Simulation summary

I substituting for Te in CoTeBr (space group Cm) (1 in 12) was studied in rVV10, where its computed largest eigenvalue gap in the neighborhood of the Fermi level equals 0.301 eV and its computed energy gap between occupied and unoccupied states equals 0.000 eV.

Within TASK, C replacing N (7-fold site) in Li4Sr3Si2N6 (space group C2/m) (substituted fraction x = 1/18) is found to have a computed largest eigenvalue gap in the neighborhood of the Fermi level of 1.832 eV and a computed energy gap between occupied and unoccupied states of 0.904 eV.

Within LDA, Te replacing Cl (site 2 of 2) in Fr2TaOCl5 (space group I4mm) (substituted fraction x = 1/20) (remark: doubtful) is found to have a computed largest eigenvalue gap in the neighborhood of the Fermi level of 0.972 eV.

fergusonite YTaO4 (space group C2/c) was studied in DD-r2SCANH, where its computed largest eigenvalue gap in the neighborhood of the Fermi level equals 6.657 eV and its computed energy gap between occupied and unoccupied states equals 6.657 eV. Experiment gives it an optical gap of 5.0 eV (single crystal, absorption edge from Tauc plots of polarized transmittance).

Within WC, a neutral K antisite on the Na site in KNaLi2S2 (space group P4mm) (24-site supercell) is found to have a computed largest eigenvalue gap in the neighborhood of the Fermi level of 2.789 eV and a computed energy gap between occupied and unoccupied states of 2.789 eV.

Sc replacing Te in a sheet of Te2As2Se (substituted fraction x = 1/24) was studied in PBEsol, where its computed largest eigenvalue gap in the neighborhood of the Fermi level equals 0.595 eV and its computed energy gap between occupied and unoccupied states equals 0.000 eV.

Within HSE06, HfVF6 (space group Fm-3m) is found to have a computed largest eigenvalue gap in the neighborhood of the Fermi level of 3.806 eV, a computed energy gap between occupied and unoccupied states of 3.806 eV and a maximum spin magnetic moment on a single atom of 2.714 μ_B.

Within evGW0@r2SCAN, H substituting for O (site 3 of 4) in CaAl2O4 (space group P21/m) (6.25% H) is found to have a computed largest eigenvalue gap in the neighborhood of the Fermi level of 5.355 eV.

Pd substituting for Ge in α-cristobalite GeO2 (space group P41212) (1 in 8) was studied in DD-RSH-CAM, where its computed largest eigenvalue gap in the neighborhood of the Fermi level equals 4.190 eV, its computed energy gap between occupied and unoccupied states equals 4.190 eV, its net spin magnetisation per cell equals 2 μ_B and its maximum spin magnetic moment on a single atom equals 0.727 μ_B. Experiment gives undoped GeO2 (rutile, P42/mnm) a band gap of 4.68 eV (10 K, optical absorption).

Sn replacing In in InPS2Se2 (space group P1) (substituted fraction x = 1/6) was studied in HSE06, where its computed largest eigenvalue gap in the neighborhood of the Fermi level equals 1.426 eV and its computed energy gap between occupied and unoccupied states equals 0.000 eV.

In6P2As3Sb (space group P-4m2) was studied in HSE06, where its computed largest eigenvalue gap in the neighborhood of the Fermi level equals 0.410 eV and its computed energy gap between occupied and unoccupied states equals 0.410 eV.

Within GW (G₀W₀@r2SCAN), LiZrCoGe (space group F-43m) is found to have a computed largest eigenvalue gap in the neighborhood of the Fermi level of 1.449 eV and a computed energy gap between occupied and unoccupied states of 1.449 eV.

Sn replacing Si in Ba3SiI2 (space group Fddd) (substituted fraction x = 1/4) was studied in HISS, where its computed largest eigenvalue gap in the neighborhood of the Fermi level equals 0.685 eV and its computed energy gap between occupied and unoccupied states equals 0.685 eV.

BaAg2SiSe2Te2 (space group C2) was studied in r²SCAN, where its computed largest eigenvalue gap in the neighborhood of the Fermi level equals 0.648 eV and its computed energy gap between occupied and unoccupied states equals 0.648 eV.

Zn replacing Tl in Tl2PdCl3Br (space group Amm2) (substituted fraction x = 1/8) was studied in HSE06 (remark: doubtful), where its computed largest eigenvalue gap in the neighborhood of the Fermi level equals 1.595 eV.

Within HSE06+D3(BJ), Mo replacing W (next to 5 S and 1 Te) in W3S4Te2 (space group Cm) (substituted fraction x = 1/9) is found to have a computed largest eigenvalue gap in the neighborhood of the Fermi level of 1.309 eV and a computed energy gap between occupied and unoccupied states of 1.309 eV.

A neutral Al vacancy (site 1 of 3) in Sc4Al3N7 (space group Cm) (42-site supercell) was studied in HSE06 (remark: doubtful: the moment doesn't fit the electron count, so bands are partly filled on this k-mesh), where its computed largest eigenvalue gap in the neighborhood of the Fermi level equals 1.206 eV, its computed energy gap between occupied and unoccupied states equals 0.000 eV, its net spin magnetisation per cell equals 2 μ_B and its maximum spin magnetic moment on a single atom equals 0.373 μ_B.

Within SCAN, Ca replacing Rb in Rb2KCoH6 (space group Fm-3m) (substituted fraction x = 1/8) is found to have a computed largest eigenvalue gap in the neighborhood of the Fermi level of 2.596 eV and a computed energy gap between occupied and unoccupied states of 0.000 eV.

Ga replacing Ge (site 1 of 3) in Ge5Si7 (space group P2) (substituted fraction x = 1/10) was studied in LDA, where its computed largest eigenvalue gap in the neighborhood of the Fermi level equals 0.307 eV and its computed energy gap between occupied and unoccupied states equals 0.000 eV.

Within HSE06, Cl replacing O (site 3 of 4) in LiSb3O8 (space group P21/c) (with 6.25% chlorine) is found to have a computed largest eigenvalue gap in the neighborhood of the Fermi level of 1.979 eV and a computed energy gap between occupied and unoccupied states of 0.000 eV.

Mg replacing Ba in rocksalt BaO (space group Fm-3m) (substituted fraction x = 1/16) was studied in PBEsol, where its computed largest eigenvalue gap in the neighborhood of the Fermi level equals 2.135 eV and its computed energy gap between occupied and unoccupied states equals 2.135 eV. Measurements on undoped BaO (NaCl structure, Fm-3m) find a band gap of 3.98 eV (2 K, direct, at X).

Sn2Ge2Se3Te (space group Pm) was studied in HSE06, where its computed largest eigenvalue gap in the neighborhood of the Fermi level equals 1.034 eV and its computed energy gap between occupied and unoccupied states equals 1.034 eV.

Ni replacing Cd in chalcopyrite CdSiAs2 (substituted fraction x = 1/8) was studied in HSE06 (remark: doubtful), where its computed largest eigenvalue gap in the neighborhood of the Fermi level equals 1.152 eV. Experiment gives CdSiAs2 (chalcopyrite, I-42d) a band gap of 1.52 eV (300 K, direct, undoped).

Within PBEsol, Ba2NH (space group R3m) is found to have a computed largest eigenvalue gap in the neighborhood of the Fermi level of 1.362 eV and a computed energy gap between occupied and unoccupied states of 1.362 eV.